When the gold aluminum selenide AuAlSe₂ [I4̄2d, no. 122] is calculated with r²SCAN+D3(BJ)-ATM, the lowest ω_opt(Γ) (< 0 if imaginary) is -27.36 cm⁻¹.
When gamma-Si₃N₄ [Fd3̄m, no. 227] (uniaxially strained by +3% along [111]) is calculated with r2SCAN meta-GGA, the lowest ω_opt(Γ) (< 0 if imaginary) is 303.3 cm⁻¹, the mean phonon thermal conductivity κ_ph at a temperature of 300 K is 86.70 W m-1 K-1, the in-plane (⊥ c) lattice thermal conductivity at room temperature is 87.84 W m-1 K-1, the κ_L along the c axis at room temperature is 84.42 W m-1 K-1 and the average κ_L at room temperature (isotopically pure) is 88.75 W m-1 K-1. Experimentally, unstrained Si3N4 (P63/m) has a thermal conductivity of 29 W/(m K) (ceramic, hot-pressed sintered body) and a thermal conductivity of 69 W/(m K) (in the basal plane, 300 K). Experimentally, unstrained Si3N4 (β, P63/m) has a thermal conductivity of 180 W/(m K) (single crystal, along c, single grain within a sintered ceramic, thermoreflectance microscopy).
When Rb₂Li₂CaZnSe₄ [C222, no. 21] is calculated with MACE-MPA-0+D3(BJ) (machine-learned potential), the lowest ω_opt(Γ) (< 0 if imaginary) is 47.89 cm⁻¹.
We ran MACE-MPA-0 (machine-learned potential) on CaYAuAg [F-43m] and found that its lowest ω_opt(Γ) (< 0 if imaginary) is 48.36 cm⁻¹.
When Ag4I3Br [I-42m] is calculated with r2SCAN meta-GGA, the lowest ω_opt(Γ) (< 0 if imaginary) is 20.17 cm⁻¹, the average high-frequency dielectric constant is 4.481 and the orientationally averaged refractive index in the long-wavelength limit is 2.117.
When ordered Mg₀.₂₅Cd₀.₂₅Hg₀.₂₅Zn₀.₂₅Te [Pm, no. 6] is calculated with r2SCAN meta-GGA, the lowest ω_opt(Γ) (< 0 if imaginary) is 26.09 cm⁻¹.
We ran AM05 on the magnesium selenide MgSe₂ [R3̄m, no. 166] ((0001)-plane biaxial strain: +2.4%) and found that its lowest ω_opt(Γ) (< 0 if imaginary) is 79.65 cm⁻¹.
When intermetallic MoPt [Pmma, no. 51] ((010)-plane biaxial strain: -1.6%) is calculated with MEAM (force field), the lowest ω_opt(Γ) (< 0 if imaginary) is 84.10 cm⁻¹.
When wurtzite-derived BeSiN₂ ((001)-plane biaxial strain: +0.8%) is calculated with DFT (PBEsol), the lowest ω_opt(Γ) (< 0 if imaginary) is 288.1 cm⁻¹, the average high-frequency dielectric constant is 4.610 and the orientationally averaged refractive index in the long-wavelength limit is 2.147.
We ran vdW-DF2 on atokite (Pd₃Sn) ((001)-plane biaxial strain: +3.6%) and found that its lowest ω_opt(Γ) (< 0 if imaginary) is 50.44 cm⁻¹.
We ran SevenNet-l3i5 (machine-learned potential) on BaCu₂BP [I4mm, no. 107] and found that its lowest ω_opt(Γ) (< 0 if imaginary) is 52.97 cm⁻¹.
We ran DFT (PBEsol) on Zn₄O₃S [I4̄2m, no. 121] (at a pressure of 4 GPa) and found that its lowest ω_opt(Γ) (< 0 if imaginary) is 104.9 cm⁻¹.
We ran r2SCAN meta-GGA on α-TeO₂ (uniaxially strained by +1.2% along [100]) and found that its lowest ω_opt(Γ) (< 0 if imaginary) is 57.68 cm⁻¹, its average high-frequency dielectric constant is 5.005 and its orientationally averaged refractive index in the long-wavelength limit is 2.237. Experiment gives unstrained TeO2 (alpha, tetragonal paratellurite, P41212) an electronic permittivity of 5.38 (single crystal, along c, 300 K, FT-IR reflectance). Experiment gives unstrained TeO2 (paratellurite, P41212) a refractive index of 2.41 (single crystal).
We ran DFT (PBEsol) on the barium aluminum oxide Ba₂Al₂O₅ [C2/m, no. 12] and found that its lowest ω_opt(Γ) (< 0 if imaginary) is 72.41 cm⁻¹, its average high-frequency dielectric constant is 3.875 and its orientationally averaged refractive index in the long-wavelength limit is 1.968.
When the strontium magnesium gold silicide SrMgAu₂Si₂ [P3̄m1, no. 164] is calculated with HSEsol, the lowest ω_opt(Γ) (< 0 if imaginary) is 61.61 cm⁻¹.
We ran SevenNet-l3i5+D3(BJ) (machine-learned potential) on B₂PSb [R3m, no. 160] (uniaxially strained by -1% along [112̄0]) and found that its lowest ω_opt(Γ) (< 0 if imaginary) is 78.69 cm⁻¹.
When LaAuPdIn [R3m] is calculated with DFT (PBEsol), the lowest ω_opt(Γ) (< 0 if imaginary) is 50.31 cm⁻¹, the ρ_ph(300 K) in the ab plane is 25.85 uOhm cm, the phonon resistivity ρ_ph parallel to c at room temperature is 69.47 uOhm cm, the electron-phonon interaction constant lambda is 0.775 and the mean free path l_e of conduction electrons at room temperature is 4.315 nm.
We ran vdW-DF2 on Mg₃SiO [Pm3̄m, no. 221] and found that its lowest ω_opt(Γ) (< 0 if imaginary) is 131.8 cm⁻¹.
We ran PET-MAD-S 1.6 (machine-learned potential) on YAu2Al2 [I4/mmm] and found that its lowest ω_opt(Γ) (< 0 if imaginary) is 71.25 cm⁻¹.
We ran GFN1-xTB (tight binding) on BN [P6̄m2, no. 187] and found that its lowest ω_opt(Γ) (< 0 if imaginary) is 10.18 cm⁻¹.
We ran HSE06 hybrid DFT on HfRhPdAg [Pmmm] and found that its lowest ω_opt(Γ) (< 0 if imaginary) is 99.22 cm⁻¹.
We ran r2SCAN meta-GGA on the barium yttrium lutetium oxide Ba₄Y₃LuO₁₀ [Cm, no. 8] ((010)-plane biaxial strain: -2%) and found that its lowest ω_opt(Γ) (< 0 if imaginary) is 67.87 cm⁻¹, its average high-frequency dielectric constant is 3.751 and its orientationally averaged refractive index in the long-wavelength limit is 1.937.
When intermetallic Hf₂V₃Co [R3̄m, no. 166] (uniaxially strained by +1% along [112̄0]) is calculated with SevenNet-0 (machine-learned potential), the lowest ω_opt(Γ) (< 0 if imaginary) is 48.48 cm⁻¹.
When Ga₂AlBP₄ [R3m, no. 160] (in the unit cell of Ga₂AlBAs₄) is calculated with PET-OMAD-S (machine-learned potential), the lowest ω_opt(Γ) (< 0 if imaginary) is 69.18 cm⁻¹.